{"formula": "HfRu2IrO8", "sg": "No. 47", "case": "+4.5% biaxial strain in the (100) plane", "xc": "r²SCAN", "electronic density of states near the Fermi level (within about 0.4 eV) [states/eV per atom]": 0.632}
{"formula": "CaHgBi", "sg": "No. 189", "xc": "GGA-PBEsol", "electronic density of states near the Fermi level (within about 0.2 eV) [states/eV per atom]": 0.347}
{"formula": "arsenic(III) iodide", "sg": "No. 148", "case": "+0.8% uniaxial strain along [1-100]", "xc": "HSE06@PBE", "theoretical E_gap [eV]": 2.8, "expt.": "unstrained AsI3 (R-3): band gap 2.08 eV (293 K, indirect, optical absorption)"}
{"formula": "WMo3Se2Te6", "sg": "No. 156", "xc": "DFT-LDA", "theoretical E_gap [eV]": 0.2}
{"formula": "TiGe2", "sg": "I4/mmm", "xc": "GGA-PBE", "density [g/cm^3]": 6.508, "average nearest-neighbour interatomic distance [angstrom]": 2.768, "cell length a [angstrom]": 3.373, "lattice constant c [angstrom]": 8.664, "shortest interatomic distance involving Ti [angstrom]": 2.768, "expt.": "TiGe2 (TiSi2 type, Fddd): density 6.69 g/cm³ (X-ray)"}
{"formula": "Al5GaN6", "sg": "No. 123", "xc": "r²SCAN", "average volume per atom [Å^3/atom]": 8}
{"formula": "KNi2PBr", "sg": "No. 107", "xc": "WC", "average volume per atom [Å^3/atom]": 19}
{"formula": "anatase-type ZrO2", "sg": "I41/amd", "xc": "r²SCAN", "frequency of the lowest Γ-point optical mode (negative values denote imaginary frequencies) [1/cm]": 134.0, "one-third of the trace of the high-frequency dielectric tensor": 4.122, "direction-averaged n(0)": 2.030, "ne − no": -0.037, "expt.": "ZrO2 (baddeleyite, P21/c): size of the birefringence 0.07 (single crystal, at 589 nm); ZrO2 (phase not stated): electronic permittivity 4.8 (from refractive index squared), refractive index 2.13"}
{"formula": "baddeleyite-type TaNO", "xc": "HSE06@PBE", "theoretical E_gap [eV]": 3.3, "expt.": "band gap 2.4 eV (powder, diffuse reflectance)"}
{"formula": "Sc5InN6", "sg": "P2/m", "xc": "r²SCAN", "remark": "doubtful", "one-third of the trace of the high-frequency dielectric tensor": 8.924, "direction-averaged n(0)": 2.987}
{"formula": "YAg3Si2", "sg": "No. 191", "xc": "MACE-MPA-0 (machine-learned potential)", "average volume per atom [Å^3/atom]": 19}
{"formula": "Sc3InN4", "sg": "No. 12", "xc": "revPBE", "reciprocal of the direction-averaged inverse hole effective mass [mₑ]": 0.599}
{"formula": "AuPd4In3", "sg": "No. 187", "case": "at 5 GPa", "xc": "r²SCAN", "theoretical E_gap [eV]": 0.0}
{"formula": "Sn2SiGe3", "sg": "No. 156", "case": "+2% biaxial strain in the (0001) plane, other dimensions held", "xc": "GFN1-xTB (tight binding)", "E_strained − E_unstrained [meV atom⁻¹]": 8.812, "average in-plane stress (σxx + σyy)/2 (tensile > 0) [GPa]": 2.528}
{"formula": "CoNiF4", "sg": "Cmmm", "case": "+3.6% biaxial strain in the (001) plane, other dimensions held", "xc": "GGA-PBE", "net magnetic moment μ [μ_B/atom]": 0.2}
{"formula": "ZrWC2", "sg": "No. 123", "xc": "DFT-LDA", "ΔHf [eV per atom]": -0.4}
{"formula": "SrN2", "sg": "I4/mmm", "xc": "RPBE", "ΔHf [eV per atom]": -0.6}
{"formula": "TlPI4", "sg": "No. 65", "xc": "revPBE+D3(BJ)", "ΔHf [eV per atom]": -0.5}
{"formula": "NiAs-type titanium(II) sulfide", "case": "+3% uniaxial strain along [11-20], other dimensions held", "xc": "vdW-DF-C09", "frequency of the lowest Γ-point optical mode (negative values denote imaginary frequencies) [1/cm]": 236.6}
{"formula": "La2LuAl3O9", "sg": "No. 65", "case": "at 5 GPa", "xc": "HSE06@PBE", "theoretical E_gap [eV]": 5.0}
{"formula": "zinc-blende indium(III) phosphide", "sg": "No. 216", "case": "+2% biaxial strain in the (001) plane", "xc": "DFT-LDA", "frequency of the lowest Γ-point optical mode (negative values denote imaginary frequencies) [1/cm]": 296.6}
{"formula": "CuTaS3", "sg": "No. 62", "case": "+2.4% biaxial strain in the (001) plane", "xc": "PET-OMat-S+D3(BJ) (machine-learned potential)", "average volume per atom [Å^3/atom]": 19, "expt.": "unstrained CuTaS3 (Pnma): volume 19.80 Å³/atom (diffraction)"}
{"formula": "BaAl2ZrO6", "sg": "R32", "case": "at 8 GPa", "xc": "SevenNet-l3i5 (machine-learned potential)", "average volume per atom [Å^3/atom]": 11}
{"formula": "FeSi-type manganese silicide", "xc": "rSCAN", "remark": "doubtful", "average volume per atom [Å^3/atom]": 12, "expt.": "volume 11.82 Å³/atom (diffraction)"}